DFT results

[DFT (LDA)] tetragonal W₂FeB₂ (P4/mbm, tetragonal): mean atomic volume = 10.0 Å3/atom
[DFT (r2SCAN)] tetragonal silicon disulfide (I-42d, tetragonal), under 3 GPa: mean atomic volume = 20.5 Å3/atom; vs measured: SiS2 (I-42d) at ambient pressure: volume = 21.34 Å³/atom (diffraction)